HfZrSi2O8 in #119 by DFT-PBEsol -> lattice parameter a 6.590 angstrom, unit-cell edge length c 5.973 angstrom
ordered Hf0.5Ti0.5Cl4 in #3, S_Cl (site 4 of 4), site fraction 1/24 by PBE+D3(BJ) -> lattice parameter a 6.065 angstrom, b 7.305 angstrom, unit-cell edge length c 6.245 angstrom, average bond length at the dopant site (2 nearest neighbors) 2.520 angstrom, relative change in mean atomic volume -0.388 %
CsKAgBiBr6 in #216 by DFT-PBEsol -> lattice parameter a 11.15 angstrom, density 4.634 g/cm3, average distance from each atom to its closest neighbor 2.992 angstrom, average distance d_avg from Br to the 2 nearest atoms 2.789 angstrom
C54-TiSi2 by DFT-PBE -> lattice parameter a 4.805 angstrom, b 8.263 angstrom, unit-cell edge length c 8.565 angstrom; vs experimental value: a = 4.8, b = 8.27, c = 8.55 Å (quoted from Rosenkranz and Frommeyer, on the paper's own axes)